Compound; Space group; System; Method; Remark; Result; experiment
trigonal GeSi5; P3m1, no. 156; neutral v_Si defect (site 4 of 5), 24-atom cell, Ge-rich growth conditions; WC; doubtful: it includes the strain energy of another functional's geometry; defect formation enthalpy ΔH_f 3.15 eV; -
orthorhombic WMoTe4; Pmma, no. 51; -; r2SCAN+rVV10; -; calculated minimum vertical band gap 0.920 eV; -
tetragonal perovskite BaTiO3; -; neutral Ti_Ba defect, supercell of 40 atoms; GGA-PBEsol; doubtful: the moment doesn't fit the electron count, so bands are partly filled on this k-mesh; "calculated largest gap near E_F 2.322 eV; calculated HOMO-LUMO gap 0.000 eV"; undoped BaTiO3 (P4mm): band gap = 3.3 eV
orthorhombic MoGaAs; Fmm2, no. 42; Sb_As defect, doped with 20% antimony and biaxially strained by +0.8% in the (110) plane; GGA-PBEsol; -; average DOS within approximately ±0.4 eV of the Fermi level 0.275 states/eV per atom; -
K3Cl2Br; P-6m2; -; GGA-PBE; -; "lattice parameter along the a axis 4.442 angstrom; c 11.91 angstrom"; -
tetragonal Li3Cl2I; I4/mmm, no. 139; (110) surface, 8.2 Å thick layer; PBE0@PBE; -; calculated E_g 6.58 eV; -
monoclinic Ga2AlInAs2Bi2; Pm, no. 6; -; PBE+D3; -; atomic volume 29.3 Å³ per atom; -
monoclinic La2Pd2ZnSn; Pc, no. 7; neutral v_Sn defect, 24-atom cell, chemical potentials of the pure elements; r2SCAN meta-GGA; doubtful: it includes the strain energy of another functional's geometry; defect formation enthalpy ΔH_f 1.81 eV; -
VCoB2; I-4m2; (100) surface, 5.9 Å film; GGA-PBEsol; -; "mean distance to the closest neighbouring atom 1.928 angstrom; geometric slab thickness excluding atomic radii 4.495 angstrom; shortest interatomic distance d_min 1.737 angstrom"; -
monoclinic GeO2; C2/m, no. 12; (001) surface, 6.4 Å thick layer; r2SCAN+D3(BJ); -; EA 5.57 eV; -
trigonal CaAl2Si2; P-3m1, no. 164; (11-20) surface, 6.2 Å thick layer; GGA-PBEsol; -; average DOS within approximately ±0.2 eV of the Fermi level 0.286 states/eV per atom; -
monoclinic In2Hf2O7; C2/m, no. 12; -; SevenNet-l3i5 (machine-learned potential); -; atomic volume 15.6 Å³ per atom; -
tetragonal Re3Ir; I4/mmm, no. 139; neutral v_Re defect (site 2 of 2), supercell of 32 atoms; GGA-PBEsol; -; average DOS within approximately ±0.4 eV of the Fermi level 0.796 states/eV per atom; -
orthorhombic Nb2W4Ta; Fmm2, no. 42; -; GGA-PBE; -; average DOS within approximately ±0.4 eV of the Fermi level 0.613 states/eV per atom; -
rhombohedral InGa2Al2Sb5; R3m, no. 160; (11-20) surface, 8.9 Å thick layer; GGA-PBE; -; "mean distance to the closest neighbouring atom 2.699 angstrom; geometric slab thickness excluding atomic radii 7.803 angstrom; shortest interatomic distance d_min 2.665 angstrom"; -
CdZn4STe4; Imm2; -; PET-MAD-S 1.6 (machine-learned potential); -; "modulus of rigidity (Hill average) 22.97 GPa; Young's modulus (Voigt–Reuss–Hill average) 59.52 GPa"; -
rhombohedral CdSnO3; R32, no. 155; neutral v_Sn defect, supercell of 30 atoms; r2SCAN meta-GGA; -; "net μ_spin per cell 4 μB; maximum atom-resolved spin moment 0.520 μB"; -
rhombohedral In3Ga2As3Sb2; R3m, no. 160; (11-20) surface, 6.5 Å thick layer; GGA-PBEsol; -; ionization potential (IP) 4.81 eV; -
tetragonal Fe; I4/mmm, no. 139; -; GGA-PBE; -; "lattice parameter along the a axis 2.419 angstrom; c 3.683 angstrom"; -
orthorhombic Rb2HfI3Cl3; Fmm2, no. 42; -; GGA-PBE; -; atomic volume 39.8 Å³ per atom; -
TaMoS4; -; Sb substituting for Mo in a sheet, 25% Sb; GGA-PBE; -; average DOS within approximately ±0.4 eV of the Fermi level 0.314 states/eV per atom; -
wurtzite InP; -; (10-10) surface, 10.7 Å thick layer; PBE+D3; -; EA 3.93 eV; InP (zincblende, F-43m): electron affinity = 4.35 eV (300 K)
w-BN; -; (10-10) surface, 13.2 Å thick layer; GGA-PBE; doubtful: it includes the strain energy of another functional's geometry; surface energy γ 1.97 J/m^2; -
orthorhombic K2AgNbS4; Fddd, no. 70; -; SevenNet-l3i5 (machine-learned potential); -; E_form -1.02 eV/atom; -
orthorhombic Na2TeO3; Pma2, no. 28; -; HSE06@PBE; -; calculated E_g 3.74 eV; -
HfTi2N2O; I4mm; neutral Ti vacancy (next to 5 N and 1 O), 30-atom cell, from the pure elements; DFT-LDA; -; defect formation enthalpy ΔH_f 2.03 eV; -
rhombohedral Zn2SSe; R3m, no. 160; -; PBE0; -; "calculated largest gap near E_F 3.260 eV; calculated HOMO-LUMO gap 3.260 eV"; -
CsNiCl3-type CsCdBr3; -; (10-10) surface, 6.6 Å thick layer; r2SCAN meta-GGA; -; EA 2.16 eV; -
rhombohedral NiCoSi4; R-3m, no. 166; -; GGA-PBE; -; atomic volume 13.0 Å³ per atom; -
WZ AlAs; -; (11-20) surface, 4.0 Å thick layer; GGA-PBEsol; -; ionization potential (IP) 5.75 eV; AlAs (F-43m): ionisation energy = 6 eV
cubic Ag2O; -; (111) surface, 5.4 Å thick layer; r2SCAN meta-GGA; -; surface energy γ 0.67 J/m^2; -
wurtzite ZnTe; P63mc; -; SevenNet-0 (machine-learned potential); -; atomic volume 29.6 Å³ per atom; volume = 27.59 Å³/atom (diffraction)